Computed values

With HSE06, we obtain for Mo8Cr (space group I4/mmm) a calculated band gap of 0.00 eV.
With r2SCAN, we obtain for monoclinic Ag2TeS3 (space group #9) a calculated band gap of 1.57 eV.
With HSE06, we obtain for the (110) surface of Fe2PtPdNi2 (space group P4/mmm) (3.7 Å film) a calculated band gap of 0.00 eV.
With TM, we obtain for orthorhombic RhAg2Sc3Ge3 (space group #38) a calculated band gap of 0.00 eV.
Calculations on moganite (silicon(IV) oxide) (space group #15) with PBEsol yield a calculated band gap of 5.67 eV. When SiO2 (amorphous, fused silica) is measured, the band gap is 9.0 eV (298 K).
Calculations on the (110) surface of tetragonal AlIn3Pd4 (space group #123) (film thickness 11.1 Å) with HSE06 yield a calculated band gap of 0.00 eV.
With HSE06, we obtain for the (100) surface of ScRhAu2 (space group I-4m2) (8.1 Å film) a calculated band gap of 0.00 eV.
Calculations on RuAl2 (space group Fddd) with WC (remark: doubtful: the gap is so narrow that the bands may be crossed or inverted) yield a calculated band gap of 0.07 eV. Experiment gives it a band gap of 0.3 eV (polycrystal, 95% dense, Arrhenius fit of resistivity above 500 K).